With DFT (PBEsol), we obtain for PtSeTe(112̄0) surface (P3m1) (9.8 Å thin film) a mean distance to the nearest neighbour of 2.496 Å, a distance between the film's outermost nuclei of 7.501 Å and a shortest distance between two atoms of 2.428 Å.

Calculations on the (101) surface of MnSn2 (I4/mcm) (4.1 Å film) with DFT (PBEsol) yield a net moment of 1.0 μB per atom.

Calculations on ordered Cd₀.₅Zn₀.₅S₀.₅Se₀.₅ (P3m1) with DFT (PBEsol) (remark: doubtful: it includes the strain energy of another functional's geometry) yield an energy of formation of -0.6 eV per atom.

Calculations on Se3S (Im-3m) with rev-vdW-DF2 yield a bulk modulus of 76 GPa.

With r2SCAN meta-GGA, we obtain for a film with its surfaces parallel to the (111) planes of Au-In compound AuIn₂ (thickness ≈ 11 Å, Sn substituted for the outermost In) a work function of 4.3 eV.

With r2SCAN+D3(BJ)-ATM, we obtain for alpha-ThSiO₄(110) surface (5.0 Å thin film) an ionization potential of 7.1 eV.

With r2SCAN meta-GGA, we obtain for Sn replacing Ge in WGeSi (I4mm) (substitution level 1/9) a density of states within about 0.4 eV of the Fermi level of 0.154 states/eV per atom.

With DFT (PBE), we obtain for orthorhombic FeTe₂(010) surface (15.6 Å thin film) (remark: doubtful) a density of states at the Fermi level of 0.522 states/eV per atom.

With Stillinger-Weber (force field), we obtain for ordered ZnS₀.₂₅Se₀.₂₅Te₀.₅ (Pmm2) a volume of 25 Å³ per atom.

With DFT (PBEsol), we obtain for titanium selenide (TiSe) (Pnma) a volume of 17 Å³ per atom. Measurements on it find a volume of 17.56 Å³/atom (diffraction).

Calculations on the Fe-Co-Ni compound Fe₂CoNi (P4/mmm) with WC yield a net moment of 1.3 μB per atom.

Calculations on a sheet of NbS2 (P63mc) (3 layers) with LDA (VWN) yield a density of states within about 0.2 eV of the Fermi level of 0.579 states/eV per atom.

Calculations on the (100) face of iridium tin oxide (IrSnO₄) (Cmmm) (13.3 Å thin film) with DFT (PBE) yield a work function of 6.4 eV.

With r2SCAN+rVV10, we obtain for In3AlP4 (Cm) a calculated band gap of 1.4 eV. Experimentally, In3AlP4 (alloy, P63mc) has a band gap of 2.05 eV (nanostructure, 300 K, cathodoluminescence).

Calculations on TiTaGe₂Si₂ (C2) with PET-OMAD-S (machine-learned potential) yield a shear modulus (Hill average) of 107.1 GPa, a Young's modulus (Hill average) of 259.3 GPa, a Poisson's ratio (Hill average) of 0.211, a longitudinal speed of sound in a polycrystal of 6.040 km/s, a transverse speed of sound in a polycrystal of 3.656 km/s and an elastic Debye temperature of 489.3 K.

With LAK, we obtain for lanthanum scandium aluminum oxide (La₂ScAlO₆) (R3̄) a volume of 12 Å³ per atom.

With DFT (PBEsol), we obtain for a film with its surfaces parallel to the (001) planes of ordered Mg₀.₅Zn₀.₅O (ca. 11 Å thick) a lattice constant a of 4.236 Å, a mean distance to the nearest neighbour of 2.105 Å and a height between the outermost atoms of 8.618 Å.

With HSE06@PBE, we obtain for GeSiN2O (P21) a calculated band gap of 5.2 eV.

Calculations on Cl replacing O (4-fold site) in ordered Hf₀.₂₅Zr₀.₅Ti₀.₂₅O₂ (Fmm2) (substitution level 1/16) with DFT (PBEsol) (remark: doubtful: it relaxed to a cell whose proportions differ from the given one's by over 8%) yield a substitution energy of 4.2 eV.

Calculations on ilmenite-type NiTiO₃ with PBEsol+U (remark: not the ground state) yield a largest spin moment on one atom of 1.737 μB. Measurements on it find an ordered moment of 2.3 μB (for Ni, neutron diffraction).

With r2SCAN+rVV10, we obtain for a neutral W-site vacancy in 2H-WSe₂ (P6₃/mmc) (24-atom supercell) a calculated gap between filled and empty levels of 0.000 eV.

Calculations on a neutral Cd-site vacancy in ordered Cd₀.₅Mg₀.₅O (P3m1) (36-atom supercell) with r2SCAN meta-GGA yield a net spin moment of the cell of 2 μB and a largest spin moment on one atom of 0.353 μB.

With r2SCAN meta-GGA, we obtain for a neutral O vacancy (4-fold site) in BaSrNb2O6 (P4/mmm) (30-atom cell) a density of states within about 0.4 eV of the Fermi level of 0.315 states/eV per atom.

Calculations on a neutral Ba antisite on the Na site in ordered Na₀.₅Li₀.₅Ba₀.₇₅Sr₀.₂₅H₃ (P4̄m2) (40-atom supercell) with DFT-LDA (remark: doubtful) yield a net spin moment of the cell of 0.041 μB and a largest spin moment on one atom of 0.002 μB.